When Zr₁₅WO₉N₁₆ [R3, #146] is calculated with PBEsol, the shear modulus G is 94 GPa and the modulus of elasticity in tension is 245 GPa.

We ran r2SCAN on the (001) surface of Nd7Ni6In2Sn [Amm2] (remark: on the second side of (001), next to Nd and Sn) and found that its energy barrier for N₂ dissociation from the molecularly adsorbed state (r²SCAN) is 1.58 eV, its r2SCAN transition-state energy for N₂ dissociation is -0.33 eV and its dissociative chemisorption energy of N₂ with fragments on neighbouring sites at the r²SCAN level is -2.83 eV.

When Sc2HfGeSe6 [R-3] is calculated with r2SCAN, the magnetic moment is 0.00 μ_B/atom.

We ran r2SCAN on Nb₂PSe₂ [R3m, #160] and found that its shear modulus G is 26 GPa and its modulus of elasticity in tension is 64 GPa.

We ran r2SCAN on a Fe₂Co₃Si(101̄3) slab [P3̄m1, #164] and found that its vacuum work function is 4.72 eV.

When KLaWO₅ [P2₁2₁2₁, #19] is calculated with HSE06, the calculated band-gap energy is 4.85 eV.

When an O interstitial in A15 Nb₃Sb is calculated with r2SCAN, the single-atom oxygen binding energy in the host is 2.29 eV, the relaxation volume of one O interstitial is 10.8 Å^3 and the change in total magnetic moment of the cell on adding one O atom is 0.00 Bohr magnetons.

We ran LDA on AlB2-type YSi₂ and found that its mass density is 4.43 g/cc, its E_hull (compound itself excluded from the hull) is 82 meV per atom and its Fermi-level density of states is 0.66 per eV per atom. In the lab, it shows a density of 4.265 g/cm³ (hexagonal, X-ray).

We ran r2SCAN on the (110) surface of Bi3SbO8 [P-1] and found that its IP is 5.12 eV.

When Ba₅Sc₂Hf₂O₁₁F₂ [I4/mmm, #139] is calculated with r2SCAN, the magnetic moment is 0.00 μ_B/atom.

When the (0001) surface of TiNb2S6 [P-3m1] is calculated with LDA, the surface energy is 0.18 J/m2.

We ran r2SCAN on a TaCoB(013) slab [Pnma, #62] and found that its vacuum work function is 4.44 eV.

We ran r2SCAN on CsNb30C17O6 [C2/m] and found that its mass density is 7.01 g/cc, its atomisation energy per atom is 7.28 eV/atom and its Fermi-level density of states is 0.296 per eV per atom.

We ran HSEsol on Cs8BiTa7Si8S40 [P1] and found that its volume per atom is 26.0 Å³/atom.

We ran r2SCAN on Ca₄In₂Te₅ [P3̄m1, #164] and found that its weighted surface energy of the Wulff shape is 0.19 J/m2, its Wulff area ratio A_{hkl}/A_total for the dominant form is 56 %, its particle flatness (Wulff model) is 3.1, its elongation of the Wulff shape is 1, its equilibrium crystal shape (ECS) sphericity Ψ is 0.70 and its formation energy of a 5 nm nanoparticle is -1.374 eV/atom.

We ran r2SCAN on a Lu₂Y₅Ni₂(100) slab [C2/c, #15] and found that its r2SCAN-calculated energy of nondissociative adsorption of CH₄ is -0.13 eV.

We ran r2SCAN on BaSrGaTaO₆ [F4̄3m, #216] and found that its shear modulus G is 99 GPa and its modulus of elasticity in tension is 250 GPa.

When a LiSr₂Mg₂AlN₄(100) slab [P2₁/m, #11] is calculated with r2SCAN, the surface energy is 1.17 J/m2.

When Y₃TaO₇ [C222₁, #20] is calculated with derived from the study of a defect (r2SCAN, against HSE06's band edges), and from the study of self-trapping (r2SCAN, with the carrier's self-interaction removed), the hole-to-proton replacement energy is -1.14 eV.

When a Cu₂V₂O₇(021) slab [Cmcm, #63] is calculated with r2SCAN+U+rVV10, the surface energy is 0.44 J/m2.

When PbScHf₃Ta₂Sb₃S₁₈ [P321, #150] is calculated with r2SCAN, the mass density is 4.54 g/cc, the E_hull (compound itself excluded from the hull) is 35 meV per atom and the atomisation energy per atom is 4.81 eV/atom.

We ran HSE06 on K₂SnCl₄·H₂O [Pnma, #62] and found that its calculated lowest direct bandgap is 4.31 eV and its calculated band gap with SOC is 4.24 eV.

We ran r2SCAN on AlZr₂SiTe₂ [P4̄m2, #115] and found that its bulk modulus is 89 GPa.

When rhombohedral CuScO₂ is calculated with HSE06, the calculated band-gap energy is 3.63 eV. In experiments on CuScO2 (R-3m), the optical gap is 3.88 eV (3-layer polytype, powder, UV-vis absorption spectra).